First-principles data

## HfNCl (space group R-3m)
PBE+D3(BJ) results
remark: without LO-TO splitting
top zone-centre optical mode: 628 1/cm
lab value: highest zone-centre phonon 633 cm⁻¹ (Raman spectroscopy)

## antiferrodistortive strontium titanium trioxide, uniaxial [001] strain of +2%, laterally clamped
r²SCAN results
remark: without LO-TO splitting
top zone-centre optical mode: 809 1/cm
lab value: unstrained SrTiO3 (cubic perovskite, Pm-3m): highest zone-centre phonon 546.1 cm⁻¹ (single crystal, 300 K, FTIR reflectivity)